| formula | space group | theory | calculated band-gap energy [eV] | expt. |
|---|---|---|---|---|
| Si2H6S | P42nm | r²SCAN+rVV10 | 4.7 | - |
| Sc5TiGa3 | P6322, no. 182 | PBE | 0.0 | - |
| SrHfO3 | Pnma | HSE06 | 5.8 | SrHfO3 (Pnma): band gap = 6.1 eV (film, spectroscopic ellipsometry) |
| Li5Ca2Zr3N7 | R3m, no. 160 | HSE06 | 1.0 | - |